majindeite (Mo₃Mg₂O₈) was studied in PBEsol (remark: doubtful: the cell's symmetry or starting geometry may have kept it from a lower structure), where its lattice constant a equals 5.745 Å and its lattice constant c equals 10.33 Å. Measurements on it find a = 5.763, c = 9.877 Å (293 K, diffraction).
Mg substituting for Lu (Mg_Lu) in trigonal LuY₂LaO₆ (#156) (on 1 of 4 sublattice sites) was studied in PBEsol, where its lattice constant a equals 3.694 Å, its lattice constant c equals 11.60 Å, its mean distance from the doped site to its 7 nearest neighbours equals 2.417 Å and its change in volume per atom equals -0.253 %.
Within PBE+D3(BJ), monoclinic Sn₄VS₅Se₅ (#8) is found to have a lattice constant a of 22.54 Å, a lattice constant b of 3.684 Å, a lattice constant c of 8.749 Å and a β of the conventional cell of 106.7 °.
Sr substituting for Ca in CaCdGeP2 (P63mc) (1 in 8) was studied in PBEsol, where its lattice constant a equals 3.964 Å, its lattice constant c equals 16.77 Å, its mean distance from the doped site to its 6 nearest neighbours equals 2.981 Å and its change in volume per atom equals 0.783 %.
Within PBEsol, cubic IrMn₂Ge (#216) is found to have a lattice constant a of 5.854 Å.
Ga substituting for In (Ga_In) in hexagonal BiInNi₃ (#187) (on 1 of 6 sublattice sites) was studied in PBE, where its lattice constant a equals 4.317 Å, its lattice constant c equals 5.163 Å, its mean distance from the doped site to its 8 nearest neighbours equals 2.649 Å and its change in volume per atom equals -1.086 %.
Within PBE, M-NbYO₄ is found to have a lattice constant a of 7.140 Å, a lattice constant b of 11.09 Å, a lattice constant c of 5.128 Å, a density of 5.410 g/cm³, a mean distance to the nearest neighbour of 1.960 Å and a β of the conventional cell of 132.0 °. In experiments on it, a = 7.645, b = 10.999, c = 5.317 Å (structure refinement by Weitzel & Schröcke, on the paper's own axes) and the density is 5.57 g/cm³ (β-fergusonite, calculated from cell).
Sn substituting for Ga (Sn_Ga) (site 2 of 4) in monoclinic Al₂Ga₄As₅N (#6) (on 1 of 8 sublattice sites) was studied in r2SCAN, where its lattice constant a equals 6.738 Å, its lattice constant b equals 3.903 Å, its lattice constant c equals 9.509 Å, its mean distance from the doped site to its 4 nearest neighbours equals 2.564 Å and its change in volume per atom equals 2.623 %.
Zr substituting for Hf (Zr_Hf) (site 2 of 3) in triclinic TaHfCN (#1) (on 1 of 6 sublattice sites) was studied in PBEsol, where its lattice constant a equals 3.102 Å, its lattice constant b equals 5.398 Å, its lattice constant c equals 8.215 Å, its mean distance from the doped site to its 6 nearest neighbours equals 2.278 Å and its change in volume per atom equals 0.290 %.
Within PBEsol, trirutile MgSb₂O₆ is found to have a lattice constant a of 4.688 Å and a lattice constant c of 9.332 Å. As measured, MgSb2O6 (P42/mnm) has a = 4.68, c = 9.21 Å (bystromite, natural mineral).
Bi substituting for Ge (Bi_Ge) (site 2 of 2) in orthorhombic ordered Ge₀.₇₅Si₀.₂₅O₂ (#65) (on 1 of 6 sublattice sites) was studied in PBEsol, where its lattice constant a equals 6.385 Å, its lattice constant b equals 6.266 Å, its lattice constant c equals 5.855 Å, its mean distance from the doped site to its 6 nearest neighbours equals 2.129 Å and its change in volume per atom equals 7.429 %.
orthorhombic SnTiBa₂O₆ (#38) was studied in PBEsol, where its lattice constant a equals 8.060 Å, its lattice constant b equals 5.790 Å and its lattice constant c equals 5.815 Å.
rhombohedral BAlSb₂ (#160) was studied in PBE, where its lattice constant a equals 4.048 Å, its lattice constant c equals 20.41 Å, its density equals 4.838 g/cm³, its mean distance to the nearest neighbour equals 2.405 Å and its shortest distance between two atoms equals 2.298 Å.
Within PBEsol, TaFeP (Pnma) is found to have a lattice constant a of 6.072 Å, a lattice constant b of 3.567 Å, a lattice constant c of 6.887 Å, a density of 11.92 g/cm³, a mean distance to the nearest neighbour of 2.345 Å and a shortest distance between two atoms of 2.239 Å.
Within PBE, Zr substituting for Nb (Zr_Nb) in orthorhombic CrNbP (#62) (with 25% zirconium) (remark: doubtful: the cell's symmetry or starting geometry may have kept it from a lower structure) is found to have a lattice constant a of 6.304 Å, a lattice constant b of 3.565 Å, a lattice constant c of 7.434 Å and a change in volume per atom of 2.148 %.
Within PBE+D3(BJ), P substituting for Se (P_Se) (next to 3 Pt) in trigonal PtSnSe₄ (#164) (on 1 of 16 sublattice sites) is found to have a lattice constant a of 3.818 Å, a lattice constant c of 10.48 Å, a mean distance from the doped site to its 3 nearest neighbours of 2.401 Å and a change in volume per atom of -2.117 %.